With DFT (r2SCAN), we obtain for C14 Be₂V (P6₃/mmc, no. 194) a computed band gap of 0.0 eV. Calculations on SiTeSe (I2₁2₁2₁, no. 24) with r2SCAN+rVV10 yield a computed band gap of 1.5 eV. With DFT (r2SCAN), we obtain for WLu₆O₁₂ (P2₁/c, no. 14) a computed band gap of 3.0 eV. Calculations on CdAgCaO₃ (P-1, no. 2) with hybrid DFT (HSE06) yield a computed band gap of 0.7 eV. Calculations on MgP₂N₄ (R-3, no. 148) with hybrid DFT (HSE06) yield a computed band gap of 6.2 eV. Calculations on ZnCuLuAsP (P3m1, no. 156) with hybrid DFT (HSE06) yield a computed band gap of 0.5 eV. With hybrid DFT (HSE06), we obtain for Pb₄TeF₆ (R-3m, no. 166) a computed band gap of 2.4 eV. With hybrid DFT (HSE06), we obtain for Sn5Ge (Ccce) a computed band gap of 0.6 eV. As measured, GaTe0.5Se0.5 (alloy, monoclinic, C2/m) has a band gap of 1.8 eV (nanostructure, photoluminescence). With hybrid DFT (HSE06), we obtain for ordered GaTe₀.₅Se₀.₅ (R3m, no. 160) a computed band gap of 1.0 eV. With HSE06 with spin-orbit coupling, we obtain for Y₂Be₂(BO₃)₃(OH)·H₂O (P1, no. 1) a computed band gap of 7.2 eV. Calculations on BaCaSn2Te2O12 (P-3) with hybrid DFT (HSE06) yield a computed band gap of 4.7 eV. With hybrid DFT (HSE06), we obtain for SnHfSe₄ (P4₁22, no. 91) a computed band gap of 1.0 eV. With optB86b-vdW, we obtain for GaSiTe (R-3m) a computed band gap of 0.5 eV. With hybrid DFT (HSE06), we obtain for PdGe₂O₆ (P-31m, no. 162) a computed band gap of 1.8 eV. Calculations on NaCaSnBrCl4 (P21/c) with r2SCAN+rVV10 yield a computed band gap of 3.6 eV. With DFT (r2SCAN), we obtain for Fe₅B₂Bi (I4/mcm, no. 140) a computed band gap of 0.0 eV.